Simulation summary

Q: What does HSE06 give for Cd2FeHgTe4 (cadmium iron mercury telluride) in Pmm2, No. 25?
A: The volume is 33.9 Å³/atom.

Q: What does MACE-MPA-0 (machine-learned potential) give for Cs2Ca2PAs in P4mm?
A: The volume is 35.2 Å³/atom.

Q: What does HSE06 give for Cd4SeSPo2 in Aem2, No. 39?
A: The volume is 32.3 Å³/atom.

Task: estimate the optB88-vdW result for intermetallic RhCo2Pt2Al5 in P4/mmm, No. 123.
Answer: volume 13.2 Å³/atom

Q: What does vdW-DF2 give for B4BiAsSb2 in Amm2, No. 38?
A: The volume is 19.1 Å³/atom.

Q: What does Stillinger-Weber (force field) give for CdHg2S2Se in R3m, No. 160 (-0.75% isotropic strain within the (0001) plane)?
A: The volume is 25.7 Å³/atom.

Task: estimate the HSE06 result for BaCaMnO4 (barium calcium manganese oxide) in I4mm, No. 107 (+0.5% uniaxial strain parallel to [001]).
Answer: volume 13.2 Å³/atom

Q: What does PBEsol give for HgAlSbS in R3m, No. 160?
A: The volume is 27.2 Å³/atom.

Task: estimate the LDA result for VTe2 (vanadium telluride) in P63mc, No. 186 (remark: doubtful).
Answer: volume 23.3 Å³/atom
As measured, VTe2 (C2/m) has a volume of 24.47 Å³/atom (diffraction).

Task: estimate the r2SCAN result for Ti4AuC2As in P-6m2, No. 187 (+3% uniaxial strain parallel to [11-20]).
Answer: volume 13.8 Å³/atom

Task: estimate the MACE-MPA-0 (machine-learned potential) result for intermetallic Ir4CuNi3 in P-1, No. 2.
Answer: volume 13.0 Å³/atom

Task: estimate the SevenNet-0 (machine-learned potential) result for NbC (niobium carbide) in P-6m2, No. 187 (+1.6% uniaxial strain parallel to [0001]).
Answer: volume 12.0 Å³/atom
Experiment gives unstrained NbC (Fm-3m) a volume of 11.16 Å³/atom (diffraction).